We ran GGA-PBEsol on β-silicon nitride (sheared by +3.38% between the [0001] and [11-20] axes) and found that its lowest zone-center optical phonon frequency (negative if imaginary) is 174.1 cm⁻¹.
We ran PET-OMat-S+D3(BJ) (machine-learned potential) on Cs2 F5 Mo1 O1 (space group I4mm) ((001)-plane biaxial strain: -2.4%) and found that its lowest zone-center optical phonon frequency (negative if imaginary) is 50.49 cm⁻¹.
When B1 Cu3 Mg1 (space group Pm-3m) is calculated with GGA-PBEsol, the density of states within about 0.2 eV of the Fermi energy is 0.322 states/eV per atom, the Drude plasma energy ħω_p averaged over directions is 5.276 eV and the directionally averaged resistivity–mean free path product is 12.48 10⁻¹⁶ Ω m².
We ran AM05 on Au1 In1 Pd2 (space group P4/mmm) and found that its volume is 16 Å3/atom.
We ran optPBE-vdW on C3 Hf1 Ti2 (space group P-3m1) (at 10 GPa) and found that its volume is 13 Å3/atom.
We ran HSE06+D3(BJ) on Hf1 Mo1 S6 Ta1 (space group P3m1) (lattice fixed to that of TaTiMoS6) and found that its density of states within about 0.2 eV of the Fermi energy is 0.192 states/eV per atom.
In the lab, unstrained SiC (P63mc) shows a volume of 10.34 Å³/atom (diffraction). We ran Tersoff (force field) on 2H-silicon carbide (uniaxially strained by +0.5% along [11-20]) and found that its volume is 10 Å3/atom.
When Ag2In2TeSe3 (space group C2) is calculated with LDA, the calculated VBM–CBM gap is 0.0 eV.